Benchmark for Sr2InTaO6 (C2/m)

Volume: calculated: LDA 12.96 Å³/atom; PET-OMAD-S (machine-learned potential) 13.33 Å³/atom; SevenNet-0+D3(BJ) (machine-learned potential) 13.61 Å³/atom; PBE 13.83 Å³/atom; OFR2 13.4 Å³/atom; MACE-MPA-0 (machine-learned potential) 13.91 Å³/atom; r²SCAN 13.52 Å³/atom; HSE06 13.4 Å³/atom; PET-OMat-S+D3(BJ) (machine-learned potential) 13.6 Å³/atom; AM05 13.44 Å³/atom; PBEsol 13.38 Å³/atom | expt.: 13.61 Å³/atom (diffraction)